According to r2SCAN meta-GGA, Ca2Cu3As (space group R-3m) has a near-Fermi-level density of states (DOS, window half-width ≈ 0.2 eV) of 0.535 states/eV per atom.
According to r2SCAN meta-GGA, Ba4Cu8SnBiAs6 (space group I-42m) has an E_f of -0.55 eV per atom.
At the r2SCAN meta-GGA level, Nb2Cr2CN2 (space group Imm2) shows an atomic volume of 11.1 Å3/atom.
According to N12, ordered Cd0.25Mg0.75S0.75Te0.25 (space group R3m) has a directionally averaged hole effective mass (harmonic mean) of 0.588 mₑ, a G_VRH of 18.15 GPa, a VRH Young's modulus of 48.79 GPa, an elastic stiffness c11 of 81.08 GPa and an elastic stiffness c12 of 39.94 GPa.
At the r2SCAN meta-GGA level, kesterite-type Cu2ZnGeS4 shows an onset energy of strong light absorption (abs. coeff. 10/μm) of 1.831 eV, an optical reflectivity at a wavelength of 589 nm of 29.80 %, an index of refraction at 589 nm of 3.048, an extinction coefficient at 589 nm of 0.990, an index of refraction at 193 nm of 2.817 and an extinction coefficient at 193 nm of 1.438. In experiments on it, the refractive index is 2.65 (at 886 nm, variable-angle spectroscopic ellipsometry).
At the rVV10 level, HfMoPtS6 (space group Cm) shows an E_f of -0.87 eV per atom.
According to r2SCAN meta-GGA, U2N2Se (space group P-3m1) has a calculated electronic band gap of 0.00 eV.
According to BEEF-vdW, ordered CuBTe0.25S0.25Se1.5 (space group P1) has a calculated minimum direct band gap of 1.459 eV.